Computed values

NiAuP [No. 129] by revTPSS -> mean density of states in a window of roughly ±0.2 eV centred on EF 0.670 states/eV per atom
GaIn2As2Sb [No. 164] by r2SCAN meta-GGA -> mean density of states in a window of roughly ±0.2 eV centred on EF 0.429 states/eV per atom, isotropically averaged Drude plasma energy 5.963 eV, free-carrier plasma energy in the ab plane 6.123 eV, intraband plasma frequency ωp (E ∥ c) 5.631 eV, direction-averaged resistivity scaling figure of merit (ρ0λ) 13.59 10⁻¹⁶ Ω m², ρ0λ within the basal plane 13.00 10⁻¹⁶ Ω m²
NbTiC2 [No. 25] by optB86b-vdW -> mean density of states in a window of roughly ±0.2 eV centred on EF 0.851 states/eV per atom, average Fermi velocity 2.632 10⁵ m/s
1T-TiTe2, under uniaxial strain of +1.5% in the [1-100] direction, other dimensions fixed by DFT-LDA -> mean density of states in a window of roughly ±0.2 eV centred on EF 0.521 states/eV per atom, average Fermi velocity 3.780 10⁵ m/s, strain energy 1.670 meV atom⁻¹, axial stress under uniaxial loading (tensile positive) 1.362 GPa
Ti2InGa [P4/mmm] by DFT (PBEsol) -> mean density of states in a window of roughly ±0.2 eV centred on EF 0.742 states/eV per atom, average Fermi velocity 3.306 10⁵ m/s, isotropically averaged Drude plasma energy 4.021 eV, free-carrier plasma energy in the ab plane 4.615 eV, intraband plasma frequency ωp (E ∥ c) 2.431 eV, direction-averaged resistivity scaling figure of merit (ρ0λ) 12.29 10⁻¹⁶ Ω m²
cubic BaFeO3 [Pm-3m], +2.4% biaxial strain in the (111) plane by HSE06 hybrid DFT -> mean density of states in a window of roughly ±0.2 eV centred on EF 0.098 states/eV per atom, spin polarisation near the Fermi level 99.91 %, largest single-site spin moment (m_max) 3.777 μ_B, strain energy 14.74 meV atom⁻¹, average in-plane normal stress (+ tensile, − compressive) 7.654 GPa
Sn2AsSe [R-3m], on the lattice of Sn2AsTe by HISS -> mean density of states in a window of roughly ±0.2 eV centred on EF 0.476 states/eV per atom, average Fermi velocity 7.096 10⁵ m/s
Zn5Ni4Ag [No. 123] by HISS -> mean density of states in a window of roughly ±0.2 eV centred on EF 0.227 states/eV per atom
L12 Pd3Cr by r2SCAN+rVV10 (remark: not the ground state) -> mean density of states in a window of roughly ±0.2 eV centred on EF 1.341 states/eV per atom, average Fermi velocity 2.770 10⁵ m/s, spin polarisation near the Fermi level 50.40 %, largest single-site spin moment (m_max) 3.401 μ_B
Rh2TaMg [No. 225] by rSCAN -> mean density of states in a window of roughly ±0.2 eV centred on EF 0.722 states/eV per atom, average Fermi velocity 3.292 10⁵ m/s
Zn2Sb [P63/mmc], on the lattice of Au2Sb by LDA (VWN) -> mean density of states in a window of roughly ±0.2 eV centred on EF 0.427 states/eV per atom
InCuBa2 [No. 225] by HSE06 hybrid DFT -> mean density of states in a window of roughly ±0.2 eV centred on EF 0.758 states/eV per atom, average Fermi velocity 3.963 10⁵ m/s, Voigt–Reuss–Hill shear modulus 8.95 GPa, VRH Young's modulus 23.65 GPa, elastic stiffness c11 27.47 GPa, elastic stiffness c12 19.40 GPa
NiCuBi2 [P-3m1] by DFT-LDA -> mean density of states in a window of roughly ±0.2 eV centred on EF 0.420 states/eV per atom, average Fermi velocity 7.032 10⁵ m/s
AgCd2Nb [No. 123] by HSE06 hybrid DFT -> mean density of states in a window of roughly ±0.2 eV centred on EF 0.383 states/eV per atom, average Fermi velocity 6.536 10⁵ m/s
Heusler SnCo2Sc, external pressure of 5 GPa by HSE06 hybrid DFT -> mean density of states in a window of roughly ±0.2 eV centred on EF 0.549 states/eV per atom, spin polarisation near the Fermi level -59.26 %, largest single-site spin moment (m_max) 1.747 μ_B [experiment: SnCo2Sc (Fm-3m) at ambient pressure: ordered moment = 0.55 μB (for Co, magnetization at 5 K)]
SrRh2B2N [I4/mmm], at 10 GPa by DFT-LDA -> mean density of states in a window of roughly ±0.2 eV centred on EF 0.248 states/eV per atom
Lu3As2S [P-3m1], on the lattice of Sc3As2S by DFT-LDA -> mean density of states in a window of roughly ±0.2 eV centred on EF 0.215 states/eV per atom
Ti3MoRu2 [Cmmm] by optB88-vdW -> mean density of states in a window of roughly ±0.2 eV centred on EF 0.774 states/eV per atom
Sc2PdCu2 [I4/mmm] by HSE03 -> mean density of states in a window of roughly ±0.2 eV centred on EF 0.427 states/eV per atom
Al2NiNb [No. 59] by HSE06 hybrid DFT -> mean density of states in a window of roughly ±0.2 eV centred on EF 0.385 states/eV per atom
AlCuAu2 [No. 123], keeping the Pt2CuAl lattice by DFT (PBEsol) -> mean density of states in a window of roughly ±0.2 eV centred on EF 0.281 states/eV per atom, average Fermi velocity 10.86 10⁵ m/s, isotropically averaged Drude plasma energy 8.613 eV, free-carrier plasma energy in the ab plane 8.610 eV, intraband plasma frequency ωp (E ∥ c) 8.620 eV, direction-averaged resistivity scaling figure of merit (ρ0λ) 7.816 10⁻¹⁶ Ω m²
Sn3Si4C3 [R3m], +1% biaxial strain in the (0001) plane by HISS (remark: doubtful) -> mean density of states in a window of roughly ±0.2 eV centred on EF 0.067 states/eV per atom, strain energy 2.212 meV atom⁻¹
HfYLa2 [No. 47] by AM05 -> mean density of states in a window of roughly ±0.2 eV centred on EF 1.179 states/eV per atom, average Fermi velocity 3.402 10⁵ m/s
GaTiSi [No. 63], under uniaxial strain of +1.6% in the [010] direction, other dimensions fixed by DFT (PBEsol) -> mean density of states in a window of roughly ±0.2 eV centred on EF 0.524 states/eV per atom, strain energy 2.252 meV atom⁻¹, axial stress under uniaxial loading (tensile positive) 2.925 GPa